As measured, K2MoO2(P2O7) (C2/c) has a volume of 15.22 Å³/atom (293 K, diffraction).
Task: estimate the r²SCAN result for monoclinic K2MoO2(P2O7) (space group C2/c).
Answer: volume per atom 15.1 Å3/atom

Q: What does r²SCAN give for Ta4WCr (space group P4/mmm)?
A: The volume per atom is 16.6 Å3/atom.

Task: estimate the r²SCAN result for MgTiB4 (space group P6/mmm).
Answer: volume per atom 9.1 Å3/atom

Task: estimate the r²SCAN result for rhombohedral K2NbTe3O12 (space group R-3m).
Answer: volume per atom 15.1 Å3/atom